r2SCAN+rVV10 predicts that Ta$_2$Sn$_3$Te$_{10}$ (P$\bar{3}$m1) has a mean density of states in a window of roughly ±0.4 eV centred on E$_F$ of 0.494 states/eV per atom.

HSE gives Ca$_2$MgPd$_4$Ga$_3$ (P$\bar{4}$m2) a theoretical band gap of 0.0 eV.

r2SCAN+rVV10 gives Ni$_2$RuAl$_4$ (R3m) a formation energy of -0.2 eV/atom.

r²SCAN gives CdHg$_3$S$_4$ (P$\bar{4}$3m) (remark: doubtful) a formation energy of -0.3 eV/atom.

GGA-PBEsol predicts that ZrPtAl (P$\bar{6}$2m) (uniaxially strained by -1% along [1$\bar{1}$00]) has a strain energy per atom of 0.738 meV per atom and a uniaxial normal stress (compression negative) of -0.977 GPa.

PET-MAD-S 1.6 (machine-learned potential) gives Ir7Zn (Fm-3m) a G$_H$ of 154.8 GPa, an E$_{Hill}$ of 390.1 GPa, a stiffness matrix element C11 of 422.1 GPa, a stiffness matrix element C12 of 196.0 GPa, a stiffness matrix element C44 of 191.0 GPa and a Hill-averaged Poisson ratio of 0.260.

PET-OMat-S (machine-learned potential) gives Ti5In2N3 (R-3m) an incompressibility of 145 GPa.

GGA-PBEsol gives Li$_2$MgCdSb$_2$ (P$\bar{4}$m2) (keeping the Li$_2$MgCdBi$_2$ lattice) an elastic Debye temperature θ$_D$ of 259.2 K.

GGA-PBEsol gives W$_2$RuCo$_5$ (Amm2) (uniaxially strained by -1.5% along [010]) a theoretical band gap of 0.0 eV.

vdW-DF-cx predicts that C$_2$H$_6$Br$_5$SeTa (Cmc2$_1$) has a theoretical band gap of 1.9 eV.

r2SCAN+rVV10 predicts that a freestanding sheet of InC$_{12}$ (keeping the LiC$_{12}$ lattice) has a mean density of states in a window of roughly ±0.2 eV centred on E$_F$ of 0.136 states/eV per atom.

r2SCAN+D3(BJ) predicts that CdI2-type HfSe$_2$ (+1.12% shear deformation between [11$\bar{2}$0] and [1$\bar{1}$00]) has a strain energy per atom of 0.504 meV per atom and a τ of 0.577 GPa.

HSE06+D3 predicts that GeBiSe$_3$ (R$\bar{3}$) has a density of 6.047 g cm⁻³, an average nearest-neighbor distance of 2.486 Å, a lattice constant a of 6.864 Å and an avg. NN distance at the Ge site (4 neighbors) of 2.369 Å.

r²SCAN gives ThZrTiO$_6$ (Cm) (uniaxial [100] strain of +1.6%, laterally clamped) (remark: doubtful) a reciprocal of the direction-averaged inverse hole effective mass of 1.576 m_0.

r²SCAN predicts that TiRuAl5 (P4/mmm) (-3% biaxial strain in the (001) plane) has a lattice constant a of 3.990 Å, a cell length c of 6.768 Å, a density of 4.373 g cm⁻³, an average nearest-neighbor distance of 2.549 Å, a smallest first-neighbour distance of ruthenium of 2.447 Å and a largest Ru–ligand distance in the first coordination shell of 2.447 Å.

r2SCAN+D3(BJ) predicts that Sc$_2$Si$_4$O$_{11}$ (P$\bar{1}$) has a theoretical band gap of 4.7 eV.

r²SCAN gives AgBi2F8 (C2/m) (at 5 GPa) a mean density of states in a window of roughly ±0.4 eV centred on E$_F$ of 0.392 states/eV per atom.

HSE12+SOC predicts that C4H5BrN2O (P-1) has a theoretical direct gap E$_g$,dir of 5.517 eV and a reciprocal of the direction-averaged inverse hole effective mass of 3.011 m_0.

As measured, CaTaNO2 (alloy, Pnma) has a band gap of 2.6 eV. HSE gives CaTaNO2 (Imma) a theoretical direct gap E$_g$,dir of 1.519 eV and a reciprocal of the direction-averaged inverse hole effective mass of 0.363 m_0.

Experiment gives Sr2Bi2O2Se3 (P21/c) at ambient pressure a volume of 24.33 Å³/atom (295 K, diffraction). HSE gives Sr$_2$Bi$_2$O$_2$Se$_3$ (C2/m) (under 4 GPa) a volume per atom of 23 Å3/atom.

rev-vdW-DF2 predicts that NiGa$_2$S$_4$ (C2/m) ((001)-plane biaxial strain: -4.5%) has a mean density of states in a window of roughly ±0.4 eV centred on E$_F$ of 0.290 states/eV per atom, a largest local magnetic moment (spin contribution) of 0.866 μ_B, a strain energy per atom of 38.17 meV per atom and an average in-plane normal stress (+ tensile, − compressive) of -7.325 GPa.

rev-vdW-DF2 predicts that PbSiC$_2$ (Pmm2) (under 0.5 GPa) has a mean density of states in a window of roughly ±0.2 eV centred on E$_F$ of 0.337 states/eV per atom.

GGA-PBEsol predicts that NiAs-type NbS has a mean density of states in a window of roughly ±0.2 eV centred on E$_F$ of 0.663 states/eV per atom and an average v$_F$ of 5.411 10⁵ m/s.

Measurements on BiF3 (cubic, Fm-3m) find a refractive index of 1.74 (at 589 nm). evGW@r2SCAN gives BiF3 (Cmcm) a strong-absorption edge at α = 10 × 10⁴ cm⁻¹ of 8.362 eV, a power reflection coefficient at 589 nm of 7.073 %, a refractive index n (λ = 589 nm) of 1.725, an extinction coefficient k at 589 nm of 0.000, a refractive index n (λ = 193 nm) of 1.958 and an extinction coefficient k at 193 nm of 0.000.

PET-OMAD-S (machine-learned potential) predicts that ZnO$_2$ (Fm$\bar{3}$m) has a volume per atom of 10 Å3/atom.

GGA-PBEsol gives ScMn$_3$Ag$_{12}$ (P4/mmm) (remark: not the ground state) a formation energy of 0.1 eV/atom.

BEEF-vdW predicts that Ba$_2$LuBiO$_6$ (C2/m) has a G$_H$ of 46.90 GPa, an E$_{Hill}$ of 123.3 GPa, an energy per atom referenced to the R$\bar{3}$ structure of -0.12 meV per atom, a Hill-averaged Poisson ratio of 0.314 and a v$_L$ (polycrystal) of 4.724 km/s.

PET-OMat-S (machine-learned potential) predicts that La2FeGe4 (Amm2) has a volume per atom of 22 Å3/atom.

HSE gives Lu$_3$O (P6$_3$/mcm) ((10$\bar{1}$0) plane strained biaxially by +1.6%, remaining dimensions unchanged) a mean density of states in a window of roughly ±0.2 eV centred on E$_F$ of 0.637 states/eV per atom, a strain energy per atom of 5.869 meV per atom and an average in-plane normal stress (+ tensile, − compressive) of 2.582 GPa.

GGA-PBEsol gives RhCu$_5$ (Cmmm) a mean density of states in a window of roughly ±0.2 eV centred on E$_F$ of 0.506 states/eV per atom, a G$_H$ of 56.71 GPa, an E$_{Hill}$ of 154.4 GPa, a Hill-averaged Poisson ratio of 0.361, a v$_L$ (polycrystal) of 5.135 km/s and a polycrystalline transverse sound velocity of 2.394 km/s.

r2SCAN+rVV10 predicts that C$_3$H$_3$BrN$_2$O$_3$ (P2$_1$/m) ((001) plane strained biaxially by +1%, remaining dimensions unchanged) (remark: doubtful) has a reciprocal of the direction-averaged inverse hole effective mass of 2.767 m_0.

GGA-PBEsol predicts that BaCuBiS3 (P21/m) (+1.5% uniaxial strain along [010], other dimensions held) has a strain energy per atom of 1.671 meV per atom and a uniaxial normal stress (compression negative) of 1.566 GPa.